Calculated properties

PBEsol gives Al1 Ga1 N5 Sc3 [I4mm, No. 107] (remark: without LO-TO splitting) a maximum zone-center phonon frequency (no LO-TO splitting) of 751 1/cm.
r2SCAN gives Al3 As3 In1 Sb1 [P3m1, No. 156] (-1.5% biaxial strain in the (10-10) plane) (remark: without LO-TO splitting) a maximum zone-center phonon frequency (no LO-TO splitting) of 383 1/cm.
PBEsol gives F6 Ga1 Lu1 [R-3, No. 148] (remark: without LO-TO splitting) a maximum zone-center phonon frequency (no LO-TO splitting) of 635 1/cm.
optPBE-vdW gives Cu2CdSnSSe3 [Cm] (remark: without LO-TO splitting) a maximum zone-center phonon frequency (no LO-TO splitting) of 281 1/cm.
CHGNet 0.3.0 (machine-learned potential) gives As1 F6 Ni1 Rb1 [P3, No. 143] (remark: doubtful; without LO-TO splitting) a maximum zone-center phonon frequency (no LO-TO splitting) of 551 1/cm.
PBEsol predicts that lanthanum copper oxyselenide [P4/nmm, No. 129] (remark: without LO-TO splitting) has a maximum zone-center phonon frequency (no LO-TO splitting) of 437 1/cm.
GFN1-xTB (tight binding) predicts that As3 Bi1 In4 [P-43m, No. 215] (remark: without LO-TO splitting) has a maximum zone-center phonon frequency (no LO-TO splitting) of 201 1/cm.
HISS predicts that Co1 Mn1 Sn1 Ti1 [F-43m, No. 216] (+3% biaxial strain in the (001) plane) (remark: without LO-TO splitting) has a maximum zone-center phonon frequency (no LO-TO splitting) of 302 1/cm.
SevenNet-0+D3(BJ) (machine-learned potential) gives Pt1 S6 Sn1 Ti1 [R3, No. 146] (remark: doubtful: it relaxed to a cell whose proportions differ from the given one's by over 8%; without LO-TO splitting) a maximum zone-center phonon frequency (no LO-TO splitting) of 330 1/cm.
r2SCAN predicts that B6 Nb1 Sc2 [P6/mmm, No. 191] (remark: without LO-TO splitting) has a maximum zone-center phonon frequency (no LO-TO splitting) of 828 1/cm.
PBEsol gives Cd3 Se2 Te3 Zn2 [Imm2, No. 44] (+2% biaxial strain in the (010) plane, other dimensions held) (remark: without LO-TO splitting) a maximum zone-center phonon frequency (no LO-TO splitting) of 188 1/cm.
PBEsol gives Rh3 Ti1 [Pm-3m, No. 221] (remark: without LO-TO splitting) a maximum zone-center phonon frequency (no LO-TO splitting) of 224 1/cm.
r2SCAN predicts that CoPdNi2 [P4/mmm] (remark: without LO-TO splitting) has a maximum zone-center phonon frequency (no LO-TO splitting) of 264 1/cm.
LDA predicts that Ca3 Ga1 O1 [Pm-3m, No. 221] (-1.6% biaxial strain in the (001) plane) (remark: without LO-TO splitting) has a maximum zone-center phonon frequency (no LO-TO splitting) of 374 1/cm.
r2SCAN predicts that zinc-blende SiGe (+3.6% shear strain between [001] and [110]) (remark: without LO-TO splitting) has a maximum zone-center phonon frequency (no LO-TO splitting) of 422 1/cm. Experiment gives Si0.5Ge0.5 (diamond-type random alloy, Fd-3m) a highest zone-centre phonon of 490 cm⁻¹ (film, 300 K, Raman scattering).
optB88-vdW gives Ir2 Rh1 V1 [P4/mmm, No. 123] (+2% biaxial strain in the (110) plane, other dimensions held) (remark: without LO-TO splitting) a maximum zone-center phonon frequency (no LO-TO splitting) of 192 1/cm.
PBEsol predicts that Ge1 Mg1 Se3 [R-3, No. 148] (remark: without LO-TO splitting) has a maximum zone-center phonon frequency (no LO-TO splitting) of 261 1/cm.
r2SCAN gives Mg2Zn2S3Te [Amm2] (at 1 GPa) (remark: without LO-TO splitting) a maximum zone-center phonon frequency (no LO-TO splitting) of 395 1/cm.
HSE06 predicts that Sr3VPO8 [R3m] (at 2.5 GPa) (remark: without LO-TO splitting) has a maximum zone-center phonon frequency (no LO-TO splitting) of 1064 1/cm.
r2SCAN gives scandium sesquioxide [C2/m, No. 12] (remark: without LO-TO splitting) a maximum zone-center phonon frequency (no LO-TO splitting) of 677 1/cm. In experiments on Sc2O3 (Ia-3), the highest zone-centre phonon is 669 cm⁻¹ (powder, Raman).
PBEsol gives Hf3 S8 Ti1 [C2/m, No. 12] (remark: without LO-TO splitting) a maximum zone-center phonon frequency (no LO-TO splitting) of 405 1/cm.
r2SCAN gives Al1 Ga3 In2 Sb6 [Pmm2, No. 25] (remark: without LO-TO splitting) a maximum zone-center phonon frequency (no LO-TO splitting) of 319 1/cm.
PBEsol gives B2 CoFe [Pm-3m] (-1.2% biaxial strain in the (110) plane) (remark: without LO-TO splitting) a maximum zone-center phonon frequency (no LO-TO splitting) of 269 1/cm.
r2SCAN predicts that Cu2 In1 O2 Sc1 Te2 [P4mm, No. 99] (remark: without LO-TO splitting) has a maximum zone-center phonon frequency (no LO-TO splitting) of 498 1/cm.
HSE06 predicts that As1 La1 Ni1 [P6₃/mmc, No. 194] (remark: without LO-TO splitting) has a maximum zone-center phonon frequency (no LO-TO splitting) of 217 1/cm.
MACE-MPA-0 (machine-learned potential) predicts that Zr4N [Cmmm] (remark: without LO-TO splitting) has a maximum zone-center phonon frequency (no LO-TO splitting) of 444 1/cm.
HSE06 gives Ba1 Cd1 Cu2 P2 [P-3m1, No. 164] (remark: without LO-TO splitting) a maximum zone-center phonon frequency (no LO-TO splitting) of 244 1/cm.
r2SCAN predicts that Cr1 Ti4 [I4/m, No. 87] (+1.5% biaxial strain in the (001) plane) (remark: without LO-TO splitting) has a maximum zone-center phonon frequency (no LO-TO splitting) of 265 1/cm.
HSE06 gives Be1 S5 Zn4 [I-4m2, No. 119] (-1.2% biaxial strain in the (001) plane) (remark: without LO-TO splitting) a maximum zone-center phonon frequency (no LO-TO splitting) of 579 1/cm.
HSE06 predicts that Cu4 In1 Sc1 [F-43m, No. 216] (remark: without LO-TO splitting) has a maximum zone-center phonon frequency (no LO-TO splitting) of 293 1/cm.
PBEsol predicts that Ag1 Al1 Cl6 Rb2 [Fm-3m, No. 225] (remark: without LO-TO splitting) has a maximum zone-center phonon frequency (no LO-TO splitting) of 330 1/cm.
PBEsol gives silver selenogallate [P-4m2, No. 115] (remark: without LO-TO splitting) a maximum zone-center phonon frequency (no LO-TO splitting) of 259 1/cm. When AgGaSe2 (I-42d) is measured, the highest zone-centre phonon is 254.8 cm⁻¹ (Raman scattering).